Calculated properties

crystal  space group  case  measured  functional  remark  result
rhombohedral ordered Cd<sub>0.5</sub>Zn<sub>0.5</sub>Se  R3m  -  -  DFT-PBE  without LO-TO splitting  highest Γ-point phonon frequency 199 1/cm
tetragonal SrCu<sub>2</sub>O<sub>2</sub>  I4<sub>1</sub>/amd  under biaxial strain of +2% in the (110) plane  -  DFT-r2SCAN  -  mean atomic volume 14.9 Å³ per atom
monoclinic PtCo<sub>3</sub>V<sub>2</sub>Si<sub>2</sub>  Pm  -  -  PET-OMat-S (machine-learned potential)  -  incompressibility 170 GPa
CuRh2O4  Fd-3m  at 9 GPa  CuRh2O4 (I41/amd): ordered moment = 0.56 μB (for Cu, reduced by quantum fluctuations, at 4 K, by neutron diffraction, on a powder)  PW91+U  -  maximum atom-resolved spin moment 0.193 Bohr magnetons
Ge7Si  P3m1  -0.5% biaxial strain in the (0001) plane  -  DFT-PBE  -  ε<sub>⊥</sub> (normal to the (0001) plane) 0.167 %
cubic RbGeBr3  Pm-3m  -  RbGeBr3 (Pna21): volume = 34.80 Å³/atom (diffraction)  DFT-r2SCAN  -  mean atomic volume 33.0 Å³ per atom
CaH2  P42/nmc  at 16 GPa  -  r2SCAN+D3(BJ)  doubtful: it includes the strain energy of another functional's geometry  H − H(P42/mnm) -259.4 meV per atom
B3 magnesium telluride  -  -  -  PET-OMAD-S (machine-learned potential)  -  incompressibility 40 GPa